According to mBEEF, neutral Vac_{Se} (site 1 of 2) in ordered PbS₀.₄Se₀.₆ (Immm, orthorhombic) (30-atom simulation cell) has a calculated max. energy gap near E_F of 0.439 eV and a calculated HOMO-LUMO energy gap ΔE_HL of 0.439 eV.

According to HSE06, Zn_{Li} (3-fold site) in TiLi₂TeO₆ (R3, rhombohedral) (1 out of 8) has a calculated max. energy gap near E_F of 3.770 eV and a calculated HOMO-LUMO energy gap ΔE_HL of 0.000 eV. Measurements on undoped TiLi2TeO6 (Pnn2) find a band gap of 3.67 eV.